* K2ZrAs2Se6 [P-3]: r²SCAN+rVV10 net magnetic moment μ 0.00 μ_B/atom
* CoGeO$_{3}$ [Cmmm]: r²SCAN+U volume 9.8 Å³/atom; vs observed: CoGeO3 (C2/c): volume = 11.11 Å³/atom (diffraction)
* Th$_{3}$CoNi$_{2}$Ga$_{3}$ [P$\bar{6}$2m]: r²SCAN shear modulus μ 45 GPa, modulus of elasticity 118 GPa
* ordered Cs$_{0.5}$Li$_{0.5}$Cl [C2/c]: GGA-PBE volume 31.5 Å³/atom
* CaAl2O4 [C2/c]: HSE computed smallest direct gap 6.37 eV
* Ba$_{2}$Sb [I422]: r²SCAN volume 44.0 Å³/atom
* LuSb3F12 [Cm, No. 8]: r²SCAN computed band-gap energy 5.19 eV
* Gd$_{2}$WO$_{6}$ [Ccce]: r²SCAN max. atomic moment 6.85 μ_B, saturation magnetization 0.00 T, energy by which FM order is favored over the best competing order -4 meV per magnetic atom